Calculated properties

crystal  space group  case  theory  V/N [Å^3/atom]  measured
NbRuRhPt  Pmmm  -  r2SCAN  15  -
sodium actinium lead sulfide (NaAcPb2S4)  I4/mmm  -  optB88-vdW  27  -
CdZn2S3  P3m1  +1.6% biaxial strain in the (11-20) plane  Stillinger-Weber (force field)  22  -
Cd3Sn2S3Se2  R3m  at p = 2 GPa  PBEsol  22  -
mercury zinc selenide (Hg3ZnSe4)  I-42m  -  r2SCAN+rVV10+SOC  27  -
Ga2AlPAs2  P3m1  -  PBEsol  22  -
ZrSe2Br2  C2/m  biaxially strained by -1.2% in the (001) plane  HSE06+D3  28  -
Zr2Ti3VO2  Imm2  -  r2SCAN  14  -
potassium calcium tantalum oxide (K2CaTa2O7)  I4/mmm  -  r2SCAN  14  -
Ta2V2C3  R3m  -  r2SCAN+rVV10  11  -
V3B4  Immm  +2% uniaxial strain along [100]  r2SCAN  9  unstrained V3B4 (Immm): volume 8.52 Å³/atom (diffraction)
EuLaPd2Sb2  P-3m1  -  PBEsol+U  25  -
Cu2CdSiSTe3  Cm  -  BEEF-vdW  27  -
Bi2S2Se  Immm  -  PBEsol  29  -
In2B3P4As  R3m  -  LDA  16  -
MgZnTe2  P-4m2  +1.5% biaxial strain in the (100) plane  PBEsol  31  -
Nb5Ag  Cmmm  -3% uniaxial strain along [100]  HSEsol  17  -
Lu2CCl2  R-3m  -  HSE06+D3(BJ)  20  -
Li2CaMgBrCl5  P1  -  PET-MAD-S 1.6+D3(BJ) (machine-learned potential)  22  -
Ga2O3 (gallium sesquioxide)  R3m  biaxially strained by -0.5% in the (0001) plane  BEEF-vdW  11  unstrained Ga2O3 (C2/m): volume 10.44 Å³/atom (273 K, diffraction)
intermetallic TiPdAu  I4mm  biaxially strained by -0.5% in the (110) plane  MS0  16  -
intermetallic Mg4LaY  F-43m  biaxially strained by -4.5% in the (110) plane  PBEsol  25  -
Ge3N2  R-3m  -  LDA  12  -
lithium thorium bromide (Li2ThBr6)  P-31m  -  MACE-MPA-0+D3(BJ) (machine-learned potential)  29  -